{"compound": "tetragonal NbPt6V3Zn2", "space_group": "#107", "method": "DFT (PBEsol)", "formation enthalpy [eV atom⁻¹]": -0.60}
{"compound": "Mg4Pd6SbAs", "space_group": "C2/m", "method": "HSE06 hybrid DFT", "formation enthalpy [eV atom⁻¹]": -0.79}
{"compound": "GeP2", "space_group": "Pa-3", "method": "DFT (PBEsol)", "formation enthalpy [eV atom⁻¹]": 0.01}
{"compound": "rhombohedral CdGeO6Zn3", "space_group": "#160", "method": "r2SCAN+D3(BJ)", "formation enthalpy [eV atom⁻¹]": -1.40}
{"compound": "tetragonal AgSTl", "space_group": "#129", "method": "vdW-DF2", "formation enthalpy [eV atom⁻¹]": -0.31, "expt.": "AgSTl (Pnma): formation enthalpy -72.91 kJ/mol, or -0.2519 eV/atom (298 K, EMF)"}
{"compound": "Ca2IrInN", "space_group": "P4/mmm", "method": "HSE06 hybrid DFT", "formation enthalpy [eV atom⁻¹]": -0.52}
{"compound": "monoclinic ordered Cd0.25Zn0.75Te", "space_group": "#6", "method": "MACE-MPA-0 (machine-learned potential)", "formation enthalpy [eV atom⁻¹]": -0.49}
{"compound": "orthorhombic C2Si2TaTi3", "space_group": "#25", "method": "HSE06 hybrid DFT", "formation enthalpy [eV atom⁻¹]": -0.33}